When a 2D slab of BiSbTe₃ is calculated with PET-OMAD-S+D3(BJ) (machine-learned potential), the formation energy per atom is -0.02 eV atom⁻¹. When Ti₃Al [P6₃/mmc, hexagonal] is calculated with GGA-PBEsol, the formation energy per atom is -0.29 eV atom⁻¹. Experiment gives Ti3Al (P63/mmc) a formation enthalpy of -100 kJ/mol, or -0.26 eV/atom. We ran LDA on TaWMo [Fmm2, orthorhombic] and found that its formation energy per atom is -0.09 eV atom⁻¹. When In2AlPSb2 [I-4m2] is calculated with r2SCAN+D3(BJ) (remark: doubtful: it includes the strain energy of another functional's geometry), the formation energy per atom is -0.23 eV atom⁻¹. When a 2D slab of WTe₂ is calculated with WC (remark: doubtful: it includes the strain energy of another functional's geometry), the formation energy per atom is -0.07 eV atom⁻¹. We ran GGA-PBE on CrSiMo₂N₄ [P6̄m2, hexagonal] (1 + 1 superlattice) (remark: doubtful: it includes the strain energy of another functional's geometry) and found that its formation energy per atom is -0.20 eV atom⁻¹. We ran r²SCAN on Ni₃Sn₂BiSb [Cm, monoclinic] (1 + 1 superlattice) (remark: doubtful: it includes the strain energy of another functional's geometry) and found that its formation energy per atom is -0.10 eV atom⁻¹. We ran PW91 on D0a MoNi₃ and found that its formation energy per atom is -0.11 eV atom⁻¹. When Mn₃Fe₃SnGe [P3m1, trigonal] (2 + 2 superlattice) is calculated with LDA (remark: doubtful: it includes the strain energy of another functional's geometry), the formation energy per atom is 0.09 eV atom⁻¹. When MgCuCo2N [P4/mmm] (2 + 2 superlattice) is calculated with GGA-PBE, the formation energy per atom is 0.22 eV atom⁻¹. When YIrAl [Imma, orthorhombic] is calculated with GGA-PBEsol, the formation energy per atom is -0.84 eV atom⁻¹. When FeCoPdNi [Pmmm] is calculated with LDA (remark: doubtful: it includes the strain energy of another functional's geometry), the formation energy per atom is 0.02 eV atom⁻¹.